Computed values

Crystal & Symmetry & Theory & Remark & Result & experimental value \\
\hline
TiV2B2 & Cmmm, orthorhombic & r²SCAN & - & density 5.49 g/cm³; energy above competing phases 44 meV/atom; cohesive energy 6.01 eV/atom; states at Fermi level 0.54 per eV per atom & - \\
HfFeSb & F-43m & r²SCAN & - & net magnetic moment 0.33 μB/atom & - \\
Zn2TiO4 & Imma & PBE & - & volume 11.2 Å³/atom & Zn2TiO4 (P4322): volume = 10.81 Å³/atom (diffraction) \\
CsUS3 & Pm-3m, cubic & r2SCAN+rVV10 & - & formation energy -1.67 eV/atom & - \\
PrBi6Te & Pm, monoclinic & r²SCAN & 4f moments left out & net magnetic moment 0.00 μB/atom & - \\
yavapaiite-type SrGe(PO4)2 & C2/m, monoclinic & r²SCAN & - & calculated band gap 5.27 eV & - \\
KCrSe2 & R-3m, rhombohedral & a test of r2SCAN's magnetic order (no splitting calculated) & - & mean altermagnetic splitting in HSE06 0.000 eV & - \\
Heusler Fe2TiGe & - & r²SCAN & - & shear modulus 149 GPa; Young's modulus 368 GPa & - \\
lithium molybdate & I-4, tetragonal & r2SCANh & - & calculated least direct gap 5.70 eV; density 3.12 g/cm³; energy above competing phases 55 meV/atom & Li2MoO4 (R-3): density = 3.03 g/cm³ (single crystal) \\
lutetium oxyhydroxide & Pnma, orthorhombic & r2SCANh & - & calculated least direct gap 5.73 eV; density 8.51 g/cm³; energy above competing phases 21 meV/atom & - \\
LuAuAl2 & Cmcm, orthorhombic & r²SCAN & - & net magnetic moment 0.00 μB/atom & - \\
KNb2CTe2 & P-3m1, trigonal & r²SCAN & - & volume 21.2 Å³/atom & - \\
V3Fe2RuSb3 & Imm2, orthorhombic & r2SCAN+rVV10 & - & bulk modulus 105 GPa & - \\
ordered Zr0.5Ti0.5Se2 & P2/m, monoclinic & r2SCAN+D3 & - & volume 23.7 Å³/atom & volume = 23.13 Å³/atom (diffraction) \\
K2BeF4 & I-4 & HSE06 & - & calculated band gap 8.15 eV & - \\
LiCaAs & P-62m & r²SCAN & - & density 3.23 g/cm³; energy above competing phases 6 meV/atom; cohesive energy 3.40 eV/atom & - \\
In6IrO12 & R-3 & r²SCAN & - & density 7.66 g/cm³; energy above competing phases 22 meV/atom; cohesive energy 4.52 eV/atom & - \\
ordered TlIn0.5Ga0.5Te2 & I-42m, tetragonal & r²SCAN & - & net magnetic moment 0.00 μB/atom & - \\
Mn5Co7B6 & Pmm2, orthorhombic & r²SCAN & - & volume 9.2 Å³/atom & - \\
K2NiF4-type barium orthoplumbate & - & r²SCAN & - & bulk modulus 97 GPa & - \\
ZnNi3GaRuO8 & R3m, rhombohedral & r2SCAN+U & - & net magnetic moment 0.21 μB/atom & - \\
europium orthosilicate & C2/m, monoclinic & r²SCAN & - & bulk modulus 105 GPa & - \\
HgBeCrF4 & P4/n, tetragonal & r2SCAN+rVV10 & - & density 4.99 g/cm³; energy above competing phases 84 meV/atom; cohesive energy 4.32 eV/atom & - \\
tavorite-type lithium iron fluorosulfate & - & r2SCANh & - & band gap by r2SCANh 2.89 eV; excess of the least direct gap over the band gap by r2SCANh 0.00 eV & - \\
Y3BO6 & Cmc21 & a learned potential, on a structure that the potential relaxed and DFT didn't & - & volume by a learned potential, on a structure that it relaxed and DFT didn't 12.02 Å³ per atom; formation energy by a learned potential, on a structure that it relaxed and DFT didn't -3.674 eV per atom; energy above rivals by a learned potential, on a structure that it relaxed and DFT didn't 80 meV per atom & - \\
cesium chromium trichloride & Cc, monoclinic & r2SCAN+U & - & volume 27.7 Å³/atom & CsCrCl3 (P63mc): volume = 28.38 Å³/atom (diffraction) \\
ZrPd3 & R-3m & r²SCAN & - & density 10.65 g/cm³; energy above competing phases 7 meV/atom; cohesive energy 5.34 eV/atom; states at Fermi level 0.31 per eV per atom & - \\
calcium iron hydride & Fm-3m, cubic & r²SCAN & - & density 2.77 g/cm³; energy above competing phases -157 meV/atom; cohesive energy 3.14 eV/atom & - \\
Hg4OF2 & Fdd2, orthorhombic & r2SCAN with spin-orbit coupling & - & spin splitting at the valence edge in r2SCAN 5 meV; Rashba coefficient of the valence edge in r2SCAN 0.10 eV Å; share of the valence edge's spins on one axis in r2SCAN 52 %; overall share of the valence edge's spins on one axis in r2SCAN 52 %; spin splitting at the conduction edge in r2SCAN 1 meV & - \\
Pb2GaCl7 & Pmn2_1, orthorhombic & r2SCAN+rVV10 & - & strongest infrared line 116 cm⁻¹; strength of the strongest infrared line 290 km/mol per formula unit; strength per volume of all the infrared lines 7.12 km/mol per Å³; share of the strongest infrared line in the strength of all 14 %; highest vibration at Γ, without the longitudinal shift 384 cm⁻¹ & - \\
LiNiFe2O4 & P1, triclinic & r2SCAN+U & - & formation energy -1.62 eV/atom & - \\
Rh4Ga & I4/m, tetragonal & PBE & - & net magnetic moment 0.00 μB/atom & - \\